First-principles data

With DFT (r2SCAN), we obtain for CaPt3P2F2 (P63/mmc) (remark: the magnetic order is undecided) a largest atom-resolved magnetic moment of 0.10 μ_B, a μ_0M of 0.05 T and an absolute spin polarisation at the Fermi level of 25 %.
With r²SCAN+rVV10, we obtain for magnesium silicon arsenide (MgSiAs2) (Pna21) a net magnetic moment μ of 0.0 μ_B/atom.
With DFT (r2SCAN), we obtain for MoBeO3 (P21/c) a shear modulus G of 141.7 GPa and a modulus of elasticity in tension of 358 GPa.
With a photovoltaic cell's simulation (drift-diffusion, with HSE06's gap and AMSET on r²SCAN's bands), we obtain for SnPb5O8 (P21212) a power conversion efficiency under 450 nm laser illumination of 51.7 %, a J–V curve fill factor at a laser wavelength of 450 nm of 83 %, a short-circuit current per unit incident power under 450 nm laser illumination of 332 mA/W and an open-circuit voltage (V_OC) at a laser wavelength of 450 nm of 1.88 V.
With r²SCAN+U, we obtain for RhVOF4 (P-1) a formation enthalpy of -2.4 eV per atom.
Calculations on Mn3P2S7 (P3m1) with r²SCAN+rVV10 yield a largest atom-resolved magnetic moment of 4.06 μ_B, a μ_0M of 0.00 T and a FM stabilisation energy against the most favourable competing order of -178 meV per magnetic atom.
With r²SCAN+U, we obtain for Mn3Na3Si2O10 (Pm) a cell volume per atom of 13 Å3/atom.
With r²SCAN+rVV10, we obtain for PtNiS2 (Pm) a crystallographic density D_x of 8.10 g cm⁻³, an E_hull (compound itself excluded from the hull) of 33 meV per atom, an energy of cohesion of 4.78 eV per atom and a total density of states (TDOS) at E_F of 0.13 per eV per atom.
Calculations on the (110) surface of Nb2Mo2O11 (Cm) with DFT (r2SCAN) (remark: may be polar) yield a γ_surf of 0.7 J m⁻².
Calculations on the (001) surface of ScNbGa (P4/nmm) with DFT (r2SCAN) yield an electron work function of 3.4 eV.
Calculations on NaSiBO4 (P63) with DFT (r2SCAN) yield a bulk modulus B of 93 GPa.
Calculations on 2H-TaS2 (P63/mmc) with r²SCAN+rVV10 yield a formation enthalpy of -1.2 eV per atom. As measured, it has a formation enthalpy of -354 kJ/mol (powder, Kubaschewski's thermochemical tables).
Calculations on Al3Rb2CsSi14 (R-3) with LAK yield a cell volume per atom of 22 Å3/atom.
With PET-OMat, harmonic, on a structure that the potential relaxed and DFT didn't, we obtain for IrVO3 (Pm) a lowest Γ-point optical phonon frequency from a machine-learned potential (negative if imaginary) of 18 cm^-1, an ω_max(Γ) (MLIP, no LO-TO splitting) of 794 cm^-1, a lowest cell-doubling zone-boundary phonon frequency (MLIP, imaginary modes shown as negative) of -54 cm^-1, a wavenumber of the largest imaginary mode from a machine-learned force field (written as negative, 0 if absent) of -54 cm^-1 and an upper limit of the phonon spectrum predicted by an ML potential of 818 cm^-1.
With hybrid DFT (HSE06), we obtain for ZrNbO4 (C2/m) a computed band gap of 1.4 eV.
Calculations on Fe6WSi (P4/mmm) with DFT (r2SCAN) yield a bulk modulus B of 180 GPa.
With DFT (r2SCAN), we obtain for MoAuN (P4mm) a cell volume per atom of 14 Å3/atom.
Calculations on DyK3F6 (R3m) with DFT (r2SCAN) yield a cell volume per atom of 21 Å3/atom.
Calculations on BeSiO3 (R-3c) with DD-r²SCANH yield a DD-r²SCANH E_g(min. direct) − E_g(fundamental) of 0.00 eV.
Calculations on Cu3GaO3 (P63/mmc) with DFT (r2SCAN) yield a cell volume per atom of 11 Å3/atom.
With DFT (r2SCAN), we obtain for ZnTc4W2Hf3 (P4/mmm) a shear modulus G of 114 GPa and a modulus of elasticity in tension of 292 GPa.
Calculations on Zr2Co2In (P4/mbm) with DFT (r2SCAN) yield a formation enthalpy of -0.3 eV per atom.
Calculations on the (001) surface of ZrFe2Ge2 (I4/mmm) with DFT (r2SCAN) yield an electron work function of 3.6 eV.
Calculations on a (001)-oriented FeMnCuO4 surface (P4122) with DFT (r2SCAN) (remark: may be polar) yield a γ_surf of 1.2 J m⁻².